formula & symmetry & case & functional & remark & result & expt. \\
\hline
Ca1 O4 Ru1 & No. 141 & Os_{Ru} defect, on 1 of 8 sublattice sites & DFT-LDA & - & net spin moment of the cell 0.000 μB; largest spin moment on one atom 0.916 μB & - \\
BiTaO4 & P-1 & Na substituting for Ta (site 1 of 2), 1 in 4 & HSE06 hybrid DFT & - & computed widest gap near the Fermi level 2.720 eV; computed gap between filled and empty levels 2.720 eV & undoped BiTaO4 (P-1): band gap 3.06 eV (powder, UV-vis diffuse reflectance) \\
YScRhPt & P4mm & neutral Sc vacancy, 32-atom cell & HISS & - & density of states within about 0.4 eV of the Fermi level 0.379 states/eV per atom & - \\
In3 Se4 & No. 215 & - & HSE03 & - & density of states within about 0.4 eV of the Fermi level 0.308 states/eV per atom & - \\
Cd4 Se2 Te3 Zn1 & No. 160 & (11-20) slab, 6.6 Å slab & GGA-PBEsol & - & surface energy 0.30 J/m² & - \\
LaZrCu & Cmcm & - & PET-MAD-S 1.6 (machine-learned potential) & without LO-TO splitting & top optical phonon 179 cm⁻¹ & - \\
Al2 Cu1 Pt1 Ru2 & No. 123 & Ag_{Pt} defect, on 1 of 4 sublattice sites & r2SCAN meta-GGA & - & density of states within about 0.4 eV of the Fermi level 0.778 states/eV per atom & - \\
Mg1 Zn2 Zr1 & No. 123 & (110) slab, 8.7 Å slab & GGA-PBEsol & - & density of states within about 0.2 eV of the Fermi level 0.672 states/eV per atom & - \\
Mo1 Rh2 Zn1 & No. 123 & (110) slab, 3.9 Å slab & HSE06 hybrid DFT & - & density of states within about 0.2 eV of the Fermi level 0.650 states/eV per atom & - \\
Al1 C1 Co2 Y1 & No. 63 & - & r2SCAN meta-GGA & - & computed band gap 0.00 eV & - \\
Ir1 Pt8 & No. 139 & - & PET-MAD-S 1.6 (machine-learned potential) & - & shear modulus (Hill average) 52.10 GPa; Young's modulus (Hill average) 145.4 GPa; elastic constant C11 309.2 GPa; elastic constant C12 181.6 GPa; elastic constant C13 203.6 GPa; elastic constant C33 284.9 GPa & - \\
V3 W1 Zr2 & No. 166 & neutral vanadium-on-W antisite defect, 24-atom supercell, elemental reference states & rVV10 & doubtful: it includes the strain energy of another functional's geometry & defect formation energy 0.31 eV & - \\
TiPt2 & - & (010) film, about 8 Å thick & DFT-LDA & - & work function 4.83 eV & - \\
Mo2STe3 & Pmn21 & - & mTASK & - & hole mass (harmonic mean over directions) 1.530 m_e & - \\
RbPdF6 & R-3m & (11-20) surface, 11.6 Å film & GGA-PBEsol & - & density of states within about 0.2 eV of the Fermi level 1.521 states/eV per atom & - \\
H1 K1 Pd1 & No. 63 & - & HSE06 hybrid DFT & - & mean electron mass 0.50 electron masses & - \\